PBE0 gives K2NiBr5 (space group I4mm) a net spin moment of 0.1 Bohr magnetons per atom.

r2SCAN+rVV10 gives B2Co2MnNi (space group Fmm2) a net spin moment of 1.1 Bohr magnetons per atom.

DFT (r2SCAN) predicts that Ba2CuNiO4 (space group C2/m) has a net spin moment of 0.1 Bohr magnetons per atom.

In experiments on Fe3Ge (Fm-3m), the saturation moment per atom is 1.323 μB (saturation magnetisation). hybrid DFT (HSE06) gives Fe3Ge (space group Fm-3m) (remark: doubtful: the run may have ended in a false, metastable or unconverged electronic or spin state) a net spin moment of 2.1 Bohr magnetons per atom.

DFT (PBEsol) predicts that CdEu4STe4 (space group R3m) has a net spin moment of 2.8 Bohr magnetons per atom.

HSE12 gives MnPt (space group Pm-3m) (remark: not the ground state) a net spin moment of 2.4 Bohr magnetons per atom.

vdW-DF-cx gives CrFe6Mo2Si3 (space group Immm) a net spin moment of 0.5 Bohr magnetons per atom.

DFT (LDA) gives CoFe2Ni3 (space group P2/m) a net spin moment of 1.4 Bohr magnetons per atom.

HSE03 gives Mn4Rh4BiSb3 (space group P-43m) a net spin moment of 1.3 Bohr magnetons per atom.

DFT (r2SCAN) predicts that LaY2TiO (space group P4/mmm) (on the lattice of LaY2ZrO) has a net spin moment of 0.4 Bohr magnetons per atom.

OFR2 gives O6ScV3 (space group R3) a net spin moment of 0.6 Bohr magnetons per atom.

HISS gives CCo2RuSc (space group P4/mmm) a net spin moment of 0.6 Bohr magnetons per atom.